With PET-MAD-S 1.6 (machine-learned potential), we obtain for CuZrSi2 in P4/nmm, #129 (-3% biaxial strain in the (001) plane) (remark: without LO-TO splitting) a highest-frequency Γ mode without LO–TO splitting of 386 cm⁻¹.

With PET-OMat-S (machine-learned potential), we obtain for Sn2Au3Cu3 in Amm2, #38 (remark: without LO-TO splitting) a highest-frequency Γ mode without LO–TO splitting of 172 cm⁻¹.

With GGA-PBE, we obtain for TiO2 in P4_2/nmc, #137 (remark: without LO-TO splitting) a highest-frequency Γ mode without LO–TO splitting of 633 cm⁻¹. Measurements on TiO2 (rutile, P42/mnm) find a highest zone-centre phonon of 826 cm⁻¹ (single crystal, B2g mode).

With SevenNet-l3i5+D3(BJ) (machine-learned potential), we obtain for Zr2SrBaO6 in Amm2, #38 (remark: without LO-TO splitting) a highest-frequency Γ mode without LO–TO splitting of 746 cm⁻¹.

Calculations on cubic perovskite CaTlF3 with GGA-PBEsol (remark: without LO-TO splitting) yield a highest-frequency Γ mode without LO–TO splitting of 420 cm⁻¹.

With PET-OMAD-S (machine-learned potential), we obtain for GeSi2 in Imm2, #44 (+1.6% biaxial strain in the (001) plane) (remark: without LO-TO splitting) a highest-frequency Γ mode without LO–TO splitting of 467 cm⁻¹.

With r²SCAN, we obtain for NiLi2O2 in Immm, #71 (remark: without LO-TO splitting) a highest-frequency Γ mode without LO–TO splitting of 635 cm⁻¹.

With PBE+D3(BJ), we obtain for Ga2SeS in R3m, #160 (+2.25% shear strain between [1-100] and [0001]) (remark: without LO-TO splitting) a highest-frequency Γ mode without LO–TO splitting of 331 cm⁻¹. When unstrained GaSe0.5S0.5 (alloy, layered hexagonal, P63/mmc) is measured, the highest zone-centre phonon is 340 cm⁻¹ (Raman spectroscopy).

With GGA-PBEsol, we obtain for Zn6SeS2Te3 in P31m, #157 (remark: without LO-TO splitting) a highest-frequency Γ mode without LO–TO splitting of 301 cm⁻¹.

With SevenNet-l3i5 (machine-learned potential), we obtain for Al3Cu3Co2 in P-6m2, #187 (remark: without LO-TO splitting) a highest-frequency Γ mode without LO–TO splitting of 371 cm⁻¹.

With MACE-MPA-0 (machine-learned potential), we obtain for LiNiAl2 in Fm-3m (remark: without LO-TO splitting) a highest-frequency Γ mode without LO–TO splitting of 481 cm⁻¹.

Calculations on GaP with PET-OMAD-S+D3(BJ) (machine-learned potential) (remark: without LO-TO splitting) yield a highest-frequency Γ mode without LO–TO splitting of 361 cm⁻¹. As measured, it has a highest zone-centre phonon of 367 cm⁻¹ (zinc blende, Raman spectroscopy).

With PET-OMAD-S (machine-learned potential), we obtain for TaWHfC3 in P3m1, #156 (remark: without LO-TO splitting) a highest-frequency Γ mode without LO–TO splitting of 689 cm⁻¹.

Calculations on SnPbSe2 in R-3m with GGA-PBEsol (remark: without LO-TO splitting) yield a highest-frequency Γ mode without LO–TO splitting of 142 cm⁻¹.

With SevenNet-l3i5+D3(BJ) (machine-learned potential), we obtain for Cs3CdCl5 in I4/mcm (remark: without LO-TO splitting) a highest-frequency Γ mode without LO–TO splitting of 267 cm⁻¹.

With GGA-PBEsol, we obtain for AlTi in P-6m2, #187 (remark: without LO-TO splitting) a highest-frequency Γ mode without LO–TO splitting of 343 cm⁻¹.